## AgY [Cmcm]
r²SCAN results
density: 6.636 g/cm³
mean NN distance: 3.021 Å
unit-cell parameter a: 3.716 Å
lattice parameter b: 11.04 Å
cell length c: 4.798 Å
average of the 7 shortest interatomic distances from the Y site: 3.094 Å

## L12 Au3Pd [Pm-3m]
r²SCAN results
ΔEf: -0.09 eV atom⁻¹
experiment: Au3Pd (alloy, Fm-3m): formation enthalpy = -32 kJ/mol (298 K, direct reaction calorimetry)

## NbVLi2O6 [Fm-3m]
PBEsol results
remark: doubtful
directionally averaged hole effective mass (harmonic mean): 1.589 m_e

## alpha-quartz GeO2 [P3221]
SevenNet-0 (machine-learned potential) results
ΔEf: -1.67 eV atom⁻¹
experiment: formation enthalpy = -132.6 kcal/mol (hexagonal)

## V2HgPt2O8 [Fddd]
PBE+U results
maximum spin magnetic moment on a single atom: 0.000 Bohr magnetons

## wurtzite GaAs [P63mc], at 2 GPa
bond-order (force field) results
remark: without LO-TO splitting
ω_max(Γ): 318 cm⁻¹
experiment: GaAs (P63mc): highest zone-centre phonon = 267 cm⁻¹ (nanostructure, Raman scattering at room temperature)

## SbNbS4 [P-6m2]
rVV10 results
ΔEf: -0.54 eV atom⁻¹

## WHfO5 [I4mm]
PET-OMAD-S (machine-learned potential) results
atomic volume: 19.2 Å³ per atom

## Al3Sc2InN6 [Amm2]
r²SCAN results
directionally averaged hole effective mass (harmonic mean): 0.659 m_e

## Ga2Co3Fe3C [P4mm], at 3 GPa
PBE results
atomic volume: 11.0 Å³ per atom

## MoWO5 [I4mm]
LDA results
DOS within ~0.2 eV of EF: 0.404 states/eV per atom

## Ta2Nb3C5 [C2/m]
r²SCAN results
atomic volume: 11.2 Å³ per atom

## ordered Sn0.625Si0.375 [R3m]
PET-OMat-S (machine-learned potential) results
elastic stiffness constant C44: 26.15 GPa

## WMo2N3 [Cmc21], at 2.5 GPa
optB88-vdW results
DOS within ~0.4 eV of EF: 0.470 states/eV per atom

## CdAgN [P63/mmc], on the lattice of AgZnN
PBE+D3(BJ) results
DOS within ~0.2 eV of EF: 0.239 states/eV per atom

## WMoSTe3 [Imm2]
LDA results
remark: doubtful
directionally averaged hole effective mass (harmonic mean): 1.351 m_e